{"compound": "IrPdNi2Si4", "space_group": "Pm", "method": "BLYP", "cell volume per atom [Å³ per atom]": 14.4}
{"compound": "rhombohedral ordered Ge0.25Sn0.75C", "space_group": "#160", "system": "pressurized to 15 GPa", "method": "PBEsol", "cell volume per atom [Å³ per atom]": 13.4}
{"compound": "gamma-Y2Si2O7", "space_group": "P21/c", "method": "PBE", "cell volume per atom [Å³ per atom]": 13.2, "lab value": "Y2Si2O7 (C2/m): volume = 12.91 Å³/atom (100 K, diffraction)"}
{"compound": "rhombohedral gallium monophosphide", "space_group": "#166", "system": "-0.5% biaxial strain parallel to (11-20)", "method": "MACE-MPA-0+D3(BJ) (machine-learned potential)", "cell volume per atom [Å³ per atom]": 19.9, "lab value": "unstrained GaP (F-43m): volume = 20.24 Å³/atom (diffraction)"}